{"compound": "hexagonal Ti4GaC2Bi", "space_group": "P-6m2", "method": "PET-OMat-S (machine-learned potential)", "remark": "without LO-TO splitting", "highest Γ-point phonon frequency [cm-1]": 605}
{"compound": "RuCoAl2", "space_group": "P4/mmm", "method": "DFT (PBEsol)", "density ρ [g/cm3]": 7.221, "⟨dNN⟩ [Å]": 2.519, "lattice constant a [Å]": 4.089, "unit cell dimension c [Å]": 2.943, "⟨d⟩ from the Co site to its 8 NNs [Å]": 2.519}
{"compound": "B2PN", "system": "two-dimensional (2D) nanosheet, uniaxially strained by -1.6% along a shortest lattice vector", "method": "PET-MAD-S 1.6 (machine-learned potential)", "E_strain [meV per atom]": 5.073, "uniaxial membrane stress (negative in compression) [N/m]": -2.736}
{"compound": "zincblende aluminum phosphide", "method": "SevenNet-l3i5 (machine-learned potential)", "GH [GPa]": 41.53, "Young's modulus (Voigt–Reuss–Hill average) [GPa]": 107.3, "elastic modulus C11 [GPa]": 120.3, "elastic modulus C12 [GPa]": 68.93, "elastic modulus C44 [GPa]": 57.26, "ν (Hill average)": 0.292}
{"compound": "orthorhombic Cd2HgS3", "space_group": "Imm2", "system": "(001) plane strained biaxially by -2.25%", "method": "MACE-MPA-0+D3(BJ) (machine-learned potential)", "V/N [A^3/atom]": 25}
{"compound": "trigonal BeZn2S2Se", "space_group": "P3m1", "method": "r2SCAN meta-GGA", "density ρ [g/cm3]": 4.147, "⟨dNN⟩ [Å]": 2.242, "lattice constant a [Å]": 3.758, "unit cell dimension c [Å]": 9.258, "⟨d⟩ from the Zn site to its 4 NNs [Å]": 2.357}
{"compound": "B20 cobalt monosilicide", "space_group": "P213", "system": "(001) plane strained biaxially by -0.5%", "method": "DFT (PBEsol)", "V/N [A^3/atom]": 11}
{"compound": "rhombohedral thallium bismuth selenide (TlBiSe2)", "space_group": "R-3m", "method": "WC", "V/N [A^3/atom]": 29}
{"compound": "AuPdAl4", "space_group": "Cccm", "method": "PET-OMat-S (machine-learned potential)", "GH [GPa]": 26.61, "Young's modulus (Voigt–Reuss–Hill average) [GPa]": 73.81}
{"compound": "diamond cubic Si", "space_group": "Fd-3m", "method": "MACE-MPA-0 (machine-learned potential)", "V/N [A^3/atom]": 20, "lab value": "volume 20.02 Å³/atom (298 K, diffraction)"}
{"compound": "rhombohedral Si5C4Sn", "space_group": "R3m", "system": "P = 5 GPa", "method": "GFN1-xTB (tight binding)", "near-Fermi-level density of states (DOS, window half-width ≈ 0.2 eV) [states/eV per atom]": 0.329}
{"compound": "trigonal Pb3In2S6", "space_group": "P3m1", "method": "rev-vdW-DF2", "formation enthalpy [eV atom⁻¹]": -0.5}
{"compound": "orthorhombic hafnium oxide (HfO2)", "space_group": "Pca21", "method": "DFT (PBEsol)", "energy per atom referenced to the P42/nmc structure [meV per atom]": -25.02}
{"compound": "rhombohedral Rh3Pb2S2", "space_group": "R-3m", "system": "(0001) plane strained biaxially by -2%", "method": "DFT (PBEsol)", "lattice constant a [Å]": 5.599, "unit cell dimension c [Å]": 14.01, "density ρ [g/cm3]": 10.31, "⟨dNN⟩ [Å]": 2.459, "shortest Rh nearest-neighbour distance [Å]": 2.314, "longest Rh–neighbour distance in the first coordination sphere [Å]": 2.314, "lab value": "Rh3Pb2S2 (rhodoplumsite, rhombohedral, R-3m): a = 5.73 Å (natural mineral); unstrained Rh3Pb2S2 (rhodplumsite, R-3m): density 9.85 g/cm³"}
{"compound": "rhombohedral AuCrS2", "space_group": "R-3m", "method": "PW91", "remark": "doubtful: it includes the strain energy of another functional's geometry", "formation enthalpy [eV atom⁻¹]": -0.5}
{"compound": "AgFeAsCl", "space_group": "R3m", "system": "on the lattice of AgNiAsCl", "method": "DFT (PBEsol)", "magnetic moment [μ_B/atom]": 0.3}